{"formula": "ordered BaZr0.5Ti0.5O3", "sg": "Fm-3m", "xc": "DD-RSH-CAM", "calculated band gap [eV]": 4.99, "measured": "BaZr0.5Ti0.5O3 (alloy, Pm-3m): band gap 3.3 eV (diffuse reflectance)"}
{"formula": "GaAl2B2N5", "sg": "Cm", "case": "+5.4% shear strain between [001] and [010]", "xc": "HSE06", "calculated smallest direct gap [eV]": 4.305, "energy relative to the unstrained cell [meV/atom]": 14.55, "shear stress [GPa]": 9.891}